{"formula": "Hg5MgS4Te2", "sg": "P3m1", "xc": "HSE06", "formation enthalpy [eV atom⁻¹]": -0.43}
{"formula": "NbGe", "sg": "P6_3/mmc", "xc": "r2SCAN", "formation enthalpy [eV atom⁻¹]": -0.10}
{"formula": "rhombohedral potassium niobate", "sg": "R3m", "xc": "LDA", "formation enthalpy [eV atom⁻¹]": -2.94, "measured": "KNbO3 (orthorhombic perovskite, Amm2): formation enthalpy -1336 kJ/mol, or -2.769 eV/atom (powder, 298 K, oxide melt solution calorimetry with thermochemical cycle)"}
{"formula": "Cs2Mg2SbBi", "sg": "P4mm", "xc": "HSE06", "formation enthalpy [eV atom⁻¹]": -0.63}